Simulation summary

At the HSE06 level, Ca<sub>6</sub>Se<sub>3</sub>O<sub>2</sub> [C2/m] shows a ΔH<sub>f</sub> of -2.1 eV/atom.
At the MN12-L level, Pd5Pt [P4/mmm] shows a D(E) averaged from about 0.2 eV below to about 0.2 eV above E<sub>F</sub> of 1.806 states/eV per atom.
According to WC, HfGeSi<sub>2</sub>O<sub>8</sub> [Immm] has a ΔH<sub>f</sub> of -2.6 eV/atom.
According to PBEsol, CeFeGe<sub>3</sub> [I4mm] (5 GPa) (remark: doubtful: the average over energy may be far from the value at the Fermi level itself, and can even change the other way) has a D(E) averaged from about 0.2 eV below to about 0.2 eV above E<sub>F</sub> of 0.963 states/eV per atom.
According to PBEsol, Cu2InGaO4 [C2/m] (remark: without LO-TO splitting) has a highest phonon wavenumber at q = 0 (without LO–TO splitting) of 679 cm^-1.
According to r²SCAN+SOC, Zn<sub>3</sub>Al [P6<sub>3</sub>/mmc] has a mean atomic volume of 15 Å³/atom.
At the PBEsol level, stannite Cu<sub>2</sub>CdSnS<sub>4</sub> [I-42m] (uniaxial [001] strain of -1.2%) shows a ΔE vs. the undeformed cell of 0.401 meV atom⁻¹ and a tension-positive uniaxial stress of -0.518 GPa.
At the optB88-vdW level, YLu<sub>2</sub>F<sub>3</sub>Br<sub>6</sub> [C2/m] (uniaxial [001] strain of -0.5%) shows a calculated energy gap of 3.4 eV.
According to r2SCAN, MgTiCuZn [F-43m] (+2% biaxial strain parallel to (110)) has a density of 5.387 g/cm³, an average distance from each atom to its closest neighbor of 2.691 Å, a smallest first-neighbour distance of zinc of 2.696 Å, a longest center-to-vertex distance in the Zn coordination polyhedron of 2.746 Å and a strain perpendicular to the (110) plane of -1.074 %.
According to rVV10, NbNiCuAl [P63mc] has a ΔH<sub>f</sub> of -0.3 eV/atom.
According to DD-RSH-CAM, NaRbTe [P-62m] has a calculated min. direct gap of 2.163 eV.
At the HSE06 level, ScAl4N5 [I-4m2] (-2.25% uniaxial strain along [100], other dimensions held) shows a calculated energy gap of 3.7 eV. As measured, Sc0.20Al0.80N (wurtzite, P63mc) has a band gap of 5.4 eV (film, optical absorption).
At the PET-OMat-S (machine-learned potential) level, Heusler Co2MnGa [Fm-3m] (+1% biaxial strain in the (111) plane) shows a lowest zone-center optical phonon frequency (negative if imaginary) of 214.2 cm^-1.
At the r2SCAN level, CsSnGaF6 [P1] shows a CBM effective mass of 0.87 m_0.
At the MACE-MPA-0+D3(BJ) (machine-learned potential) level, Ga2BP3 [Imm2] shows a ΔH<sub>f</sub> of -0.2 eV/atom.
According to PET-OMAD-S (machine-learned potential), Mo3Ge [P4/mmm] has a mean atomic volume of 15 Å³/atom.
At the rVV10 level, Ge<sub>3</sub>Sb<sub>2</sub>S<sub>6</sub> [R3m] shows a D(E) averaged from about 0.4 eV below to about 0.4 eV above E<sub>F</sub> of 0.200 states/eV per atom, a VRH shear modulus G of 16.21 GPa, a VRH-averaged elastic modulus E of 41.84 GPa, an elastic modulus C<sub>11</sub> of 65.54 GPa, an elastic modulus C<sub>12</sub> of 27.39 GPa and an elastic modulus C<sub>13</sub> of 22.42 GPa.
At the PBEsol level, RbBrF<sub>2</sub> [R-3m] shows a unit-cell parameter a of 4.566 Å, a lattice parameter c of 17.94 Å, a density of 3.129 g/cm³, an average distance from each atom to its closest neighbor of 2.188 Å and a mean nearest-neighbour (NN) distance of rubidium for a coordination number of 6 of 2.824 Å.
At the r²SCAN+D3(BJ) level, HfZrS4 [P2/m] (-2.4% biaxial strain in the (001) plane) shows a mean atomic volume of 22 Å³/atom.
According to PBEsol, LiTaN2 [I-42d] has a ΔH<sub>f</sub> of -1.1 eV/atom.
According to rev-vdW-DF2, AuS [C2/m] (-2.25% biaxial strain parallel to (100)) has a ΔE vs. the undeformed cell of 5.131 meV atom⁻¹ and an average in-plane stress (tensile positive) of -1.665 GPa.
At the PBEsol level, Mg3BeSe2Te2 [R3m] shows a direction-averaged hole mass m<sub>h</sub> (harmonic mean) of 0.470 m_0, a VRH shear modulus G of 17.28 GPa, a VRH-averaged elastic modulus E of 46.08 GPa, an elastic modulus C<sub>11</sub> of 72.07 GPa and an elastic modulus C<sub>12</sub> of 32.19 GPa.
According to PBEsol, V<sub>4</sub>GeTe<sub>8</sub> [F-43m] has a density of 6.827 g/cm³, an average distance from each atom to its closest neighbor of 2.613 Å, a unit-cell parameter a of 10.81 Å and a mean bond length between the Ge site and its 4 nearest neighbours of 2.635 Å.
According to PBEsol, Sn<sub>3</sub>Pb<sub>3</sub>Si<sub>2</sub> [P3m1] has a ΔH<sub>f</sub> of 0.3 eV/atom.
According to PET-OMAD-S (machine-learned potential), CsKS [R-3m] has a lowest zone-center optical phonon frequency (negative if imaginary) of 46.42 cm^-1.
According to optB86b-vdW, NiAl<sub>3</sub> [P-1] has a calculated energy gap of 0.0 eV. As measured, NiAl3 (Pnma) has a band gap of 0 eV (metallic, no gap).
At the HSE06 level, ZrSnSe<sub>2</sub>Te<sub>2</sub> [P3m1] (remark: doubtful: it includes the strain energy of another functional's geometry) shows a ΔH<sub>f</sub> of -0.8 eV/atom.
According to r2SCAN, SrMgLa2 [Pmm2] (on the lattice of CaMgLa2) has a D(E) averaged from about 0.2 eV below to about 0.2 eV above E<sub>F</sub> of 1.048 states/eV per atom, a ⟨v<sub>F</sub>⟩ of 2.922 10⁵ m/s, an intraband plasma frequency ω<sub>p</sub> (isotropic average) of 3.261 eV and an orientation-averaged ρλ product of 18.11 10⁻¹⁶ Ω m².
At the r2SCAN level, Ir<sub>5</sub>CuAl<sub>4</sub> [P4/mmm] shows a mean atomic volume of 13 Å³/atom.
At the LDA level, pseudocubic Si3P4 [P-43m] shows a calculated min. direct gap of 0.457 eV.
At the HSE06 level, zincblende NiN shows a ΔH<sub>f</sub> of 0.9 eV/atom.
At the PBEsol level, AuPN2 [I-42d] (remark: doubtful) shows a direction-averaged hole mass m<sub>h</sub> (harmonic mean) of 1.300 m_0.